Al3NSb2 (I-4m2) by HSE06 (remark: without LO-TO splitting) → highest-frequency Γ mode without LO–TO splitting 438 cm-1
B7N5P2 (I-4m2), at 5 GPa by r²SCAN (remark: without LO-TO splitting) → highest-frequency Γ mode without LO–TO splitting 1150 cm-1
OsGaTl (I4mm) by PBEsol (remark: without LO-TO splitting) → highest-frequency Γ mode without LO–TO splitting 210 cm-1
Li2ZnSiS4 (I-4) by r²SCAN (remark: without LO-TO splitting) → highest-frequency Γ mode without LO–TO splitting 510 cm-1
beta-WP2, (001) plane strained biaxially by -2% by PET-OMAD-S (machine-learned potential) (remark: without LO-TO splitting) → highest-frequency Γ mode without LO–TO splitting 531 cm-1; vs expt.: unstrained WP2 (Cmc21): highest zone-centre phonon = 550 cm⁻¹ (single crystal, Raman scattering)
MgLaCuP2 (P3m1) by PET-MAD-S 1.6 (machine-learned potential) (remark: without LO-TO splitting) → highest-frequency Γ mode without LO–TO splitting 359 cm-1
NiCuP2 (P-3m1) by PET-OMat-S (machine-learned potential) (remark: without LO-TO splitting) → highest-frequency Γ mode without LO–TO splitting 316 cm-1
Ca2Au2AsBi (P3m1) by PET-MAD-S 1.6 (machine-learned potential) (remark: without LO-TO splitting) → highest-frequency Γ mode without LO–TO splitting 209 cm-1
In3Ga5P2As6 (R3m), [1-100]–[0001] shear strain: +3.6% by r²SCAN (remark: without LO-TO splitting) → highest-frequency Γ mode without LO–TO splitting 363 cm-1
alpha-SnS (Pnma) by PBEsol (remark: doubtful: it relaxed to a cell whose proportions differ from the given one's by over 8%; without LO-TO splitting) → highest-frequency Γ mode without LO–TO splitting 276 cm-1
θ-Al2O3 (C2/m) by r²SCAN (remark: without LO-TO splitting) → highest-frequency Γ mode without LO–TO splitting 843 cm-1; vs expt.: Al2O3 (corundum, R-3c): highest zone-centre phonon = 751 cm⁻¹ (ceramic, Raman backscattering)
Li3H2F (Immm) by PBE0-1/3+SOC (remark: without LO-TO splitting) → highest-frequency Γ mode without LO–TO splitting 1051 cm-1